Simulation summary

## rock-salt PbTe (space group Fm-3m)
GW (G0W0 from PBE) results
computed energy gap: 0.96 eV
expt.: band gap 0.19 eV (rock salt, 4 K, earlier experiment)

## rhombohedral K2TaNbO6 (space group R3m)
PBE results
lattice parameter a: 5.712 angstrom
unit-cell parameter c: 14.03 angstrom
density ρ: 5.633 g cm⁻³
mean nearest-neighbour distance: 2.100 angstrom
shortest O–X distance (X in the first shell): 1.925 angstrom
longest center-to-vertex distance in the O coordination polyhedron: 2.123 angstrom

## tetragonal MnAlSn (space group P4/nmm)
SevenNet-l3i5 (machine-learned potential) results
remark: without LO-TO splitting
maximum zone-center phonon frequency (no LO-TO splitting): 310 cm⁻¹

## β-quartz germanium(IV) oxide
HSE06@PBE results
computed lowest direct bandgap: 5.165 eV
expt.: GeO2 (rutile, P42/mnm): band gap 4.68 eV

## La2ZnSiO6 (space group P4/mmm)
optB88-vdW results
computed lowest direct bandgap: 1.711 eV

## rhombohedral MgCdAlGa3O8 (space group R3m)
PBE+D3(BJ) results
computed lowest direct bandgap: 2.604 eV

## trigonal ZrSn3S3Se5 (space group P3m1), using the TiSn3S3Se5 cell parameters
HSE03 results
computed energy gap: 0.85 eV

## hexagonal CdMgPt4 (space group P-6)
optB88-vdW results
remark: doubtful: it includes the strain energy of another functional's geometry
formation energy: -0.36 eV atom⁻¹

## AgSbTe2 (space group P4/mmm)
r2SCAN results
lattice parameter a: 4.297 angstrom
unit-cell parameter c: 6.108 angstrom
density ρ: 7.137 g cm⁻³
mean nearest-neighbour distance: 3.039 angstrom
shortest Ag nearest-neighbor distance: 3.039 angstrom
expt.: a = 4.29, c = 6.067 Å (293 K, diffraction); AgSbTe2 (Fm-3m): density 7.12 g/cm³ (composition may be Ag19Sb29Te52)

## Sc2SSe2, two-dimensional (2D) nanosheet
HSEsol results
EA: 4.84 eV

## θ-tantalum(III) nitride
rev-vdW-DF2 results
remark: without LO-TO splitting
maximum zone-center phonon frequency (no LO-TO splitting): 549 cm⁻¹

## tetragonal Na2NiCoAs2 (space group P-4m2), -2.25% biaxial strain in (110), no Poisson relaxation
PBE results
computed energy gap: 0.00 eV

## monoclinic Pd2Ni2SiGe3 (space group Pm), under biaxial strain of -1% in the (001) plane
PBEsol results
mean density of states in a window of roughly ±0.2 eV centred on E_F: 0.298 states/eV per atom
strain energy E_s: 2.045 meV per atom
average in-plane stress (σ_xx + σ_yy)/2 (tensile > 0): -2.220 GPa

## orthorhombic ditantalum pentoxide (Ta2O5) (space group Pmmn)
PET-OMAD-S (machine-learned potential) results
remark: doubtful
Hill-averaged shear modulus G_H: 68.29 GPa
aggregate Young's modulus Y (VRH): 185.7 GPa
VRH Poisson's ratio: 0.360
polycrystalline P-wave velocity: 6.400 km s⁻¹
transverse sound velocity v_t of the polycrystalline aggregate: 2.996 km s⁻¹
Debye temperature from elastic constants: 418.9 K
expt.: Ta2O5 (phase not stated): shear modulus 58 GPa (effective C44 of textured sputtered film, surface acoustic waves), Young's modulus 117 GPa (solid (dense) thin film), Poisson's ratio 0.23 (deposited film), longitudinal speed of sound 4.8 km/s (textured polycrystalline sputtered film), transverse speed of sound 2.6 km/s (textured sputtered film, surface acoustic waves)

## tetragonal stannic selenide (SnSe2) (space group I-42d)
PET-OMat-S (machine-learned potential) results
bulk modulus K: 8 GPa

## tetragonal hafnium zirconate (HfZrO4) (space group P-4m2), uniaxial [110] strain of +1.6%
HSE06@PBE results
computed energy gap: 6.13 eV

## wurtzite cadmium(II) selenide (space group P6_3mc)
LDA results
remark: without LO-TO splitting
maximum zone-center phonon frequency (no LO-TO splitting): 192 cm⁻¹

## rhombohedral GaScO3 (space group R3c), using the GaAlO3 cell parameters
PBE results
mean nearest-neighbour distance: 1.883 angstrom
average Sc-site bond length (6 nearest neighbors): 2.045 angstrom

## BaCaZr2O6 (space group Imm2)
rigid-ion Morse (force field) results
V/N: 14.0 Å³ per atom

## monoclinic Pb3Ge (space group C2/m), using the Sn3Ge cell parameters
LDA results
computed energy gap: 0.00 eV

## GeSnN2 (space group R-3m), at 5 GPa
PBE results
V/N: 12.7 Å³ per atom

## monoclinic AgCd2GaO4 (space group P2/m)
PBE results
remark: doubtful: it includes the strain energy of another functional's geometry
formation energy: -0.92 eV atom⁻¹

## tetragonal CrMoO6 (space group P4/mmm)
PET-OMat-S (machine-learned potential) results
lowest ω_opt(Γ) (< 0 if imaginary): -268.7 cm⁻¹

## rhombohedral HfAgTeSe (space group R3m), P = 8 GPa
PBEsol results
lattice parameter a: 3.600 angstrom
unit-cell parameter c: 22.00 angstrom
density ρ: 9.946 g cm⁻³
mean nearest-neighbour distance: 2.716 angstrom
average Hf-site bond length (6 nearest neighbors): 2.734 angstrom